First-principles data

Task: estimate the MACE-MPA-0 (machine-learned potential) result for TiCo (Pm-3m) (remark: not the ground state).
Answer: cell volume per atom 13 Å³/atom

Q: What does PBE give for Mg<sub>4</sub>Ti<sub>2</sub>SiGeO<sub>12</sub> (R3)?
A: The cell volume per atom is 10 Å³/atom.

Q: What does PBEsol give for vacancy-ordered double perovskite rubidium hexabromostannate (Fm-3m)?
A: The cell volume per atom is 33 Å³/atom.

Q: What does PBEsol give for rutile iridium oxide?
A: The cell volume per atom is 11 Å³/atom.
Experiment gives it a volume of 10.68 Å³/atom (diffraction).

Task: estimate the PBEsol result for CoFe (Cmmm).
Answer: cell volume per atom 11 Å³/atom
As measured, CoFe (Pm-3m) has a volume of 11.66 Å³/atom (diffraction).

Q: What does r2SCAN+D3(BJ) give for BeCl2 (P-3m1)?
A: The cell volume per atom is 17 Å³/atom.
When BeCl2 (Ibam) is measured, the volume is 22.58 Å³/atom (diffraction).

Task: estimate the PET-OMat-S (machine-learned potential) result for InGaAsSb (P3m1).
Answer: cell volume per atom 30 Å³/atom

Task: estimate the PBE+D3 result for Cs<sub>3</sub>RbGa<sub>4</sub>S<sub>8</sub> (C2).
Answer: cell volume per atom 31 Å³/atom

Q: What does MACE-MPA-0 (machine-learned potential) give for K<sub>4</sub>PbO<sub>4</sub> (P-1)?
A: The cell volume per atom is 22 Å³/atom.
Experimentally, it has a volume of 20.79 Å³/atom (diffraction).

Q: What does PET-OMat-S+D3(BJ) (machine-learned potential) give for Mg<sub>2</sub>HgZnTe<sub>4</sub> (C2)?
A: The cell volume per atom is 32 Å³/atom.

Task: estimate the PET-MAD-S 1.6 (machine-learned potential) result for In2AlAsSb2 (P3m1).
Answer: cell volume per atom 31 Å³/atom

Q: What does LDA give for spinel zinc indate (Fd-3m)?
A: The cell volume per atom is 12 Å³/atom.

Task: estimate the PBE result for Cd₆TeSSe₄ (No. 8).
Answer: cell volume per atom 30 Å³/atom

Task: estimate the MACE-MPA-0 (machine-learned potential) result for GaAl2P2As (P3m1).
Answer: cell volume per atom 22 Å³/atom

Q: What does rev-vdW-DF2 give for alpha-germanium selenide?
A: The cell volume per atom is 24 Å³/atom.
Experiment gives it a volume of 22.91 Å³/atom (diffraction).

Q: What does PBE give for In<sub>2</sub>GaN<sub>3</sub> (Cmc2<sub>1</sub>)?
A: The cell volume per atom is 15 Å³/atom.

Q: What does PBE give for Li<sub>2</sub>KAgF<sub>4</sub> (I-4)?
A: The cell volume per atom is 14 Å³/atom.

Task: estimate the r2SCAN+D3(BJ) result for Be<sub>2</sub>I<sub>3</sub>Br (Cm).
Answer: cell volume per atom 33 Å³/atom

Q: What does Tersoff (force field) give for diamond-cubic germanium (Fd-3m)?
A: The cell volume per atom is 23 Å³/atom.
Experimentally, it has a volume of 22.63 Å³/atom (298 K, diffraction).

Task: estimate the PET-OMAD-S (machine-learned potential) result for Mg<sub>3</sub>PAs (Cmme).
Answer: cell volume per atom 22 Å³/atom

Task: estimate the PBE+D3(BJ) result for InGa3TeS3 (P3m1).
Answer: cell volume per atom 25 Å³/atom

Q: What does PBEsol give for TiTaVC<sub>3</sub> (I4mm)?
A: The cell volume per atom is 10 Å³/atom.

Task: estimate the LDA result for titanium dioxide(B).
Answer: cell volume per atom 12 Å³/atom
When TiO2 (P42/mnm) is measured, the volume is 10.39 Å³/atom (300 K, diffraction).

Q: What does PET-OMat-S (machine-learned potential) give for W<sub>2</sub>MoSi<sub>6</sub> (C2/m)?
A: The cell volume per atom is 14 Å³/atom.